Sb<sub>2</sub>AsSe<sub>2</sub> (C2/m) | r2SCAN+rVV10 | V/N 26.6 Å³ per atom
Cu<sub>2</sub>GaBS<sub>4</sub> (I-4) | r2SCAN+rVV10 | V/N 16.1 Å³ per atom
titanium niobium carbide (Ti<sub>3</sub>NbC<sub>2</sub>) (R-3m) | r²SCAN | V/N 13.4 Å³ per atom
breithauptite (NiSb) (P6<sub>3</sub>/mmc) | OFR2 | V/N 16.9 Å³ per atom; vs experimental value: volume 17.28 Å³/atom (diffraction)